Calculated properties

zirconium(IV) molybdate (space group C2/m, No. 12), shear strain of +2.25% between the [100] and [010] directions by HSE06+D3(BJ) => calculated band gap 4.7 eV
cubic spinel zinc orthogermanate by TASK => calculated band gap 3.1 eV [expt.: Zn2GeO4 (R-3): band gap = 4.4 eV (powder, diffuse reflectance)]
InGa2Al3Sb6 (indium gallium aluminum antimonide) (space group P3m1, No. 156) by r²SCAN+SOC (remark: doubtful: the gap is so narrow that the bands may be crossed or inverted) => calculated band gap 0.1 eV
In1 Sb1 Se1 Te2 (space group C2/m, No. 12) by r²SCAN+D3(BJ) (remark: doubtful: the gap is so narrow that the bands may be crossed or inverted) => calculated band gap 0.1 eV